crystal  symmetry  case  method  volume [Å³ per atom]  observed
RbPbSbBr2Cl4  C2  -  DFT-PBEsol  36.4  -
rhombohedral AlB6N4P3  R3m  (0001) biaxial strain, ε = -1.5%  DFT-r2SCAN  8.9  -
orthorhombic BaZnPt2O6  Amm2  -  DFT-PBEsol  12.6  -
tetragonal Sc3Ir2Cu  P4/mmm  -  LAK  17.4  -
tetragonal BaMg3La2  P4/mmm  -  DFT-r2SCAN  34.6  -
CdTe  P42/mnm  -  DFT (LDA)  34.3  CdTe (F-43m): volume = 34.01 Å³/atom (diffraction)
In2Ti2O7  C2/m  -  DFT-HSE06  13.6  -
rhombohedral KIrS2  R3m  -1.5% [0001] uniaxial strain  PBEsol+SOC  19.6  -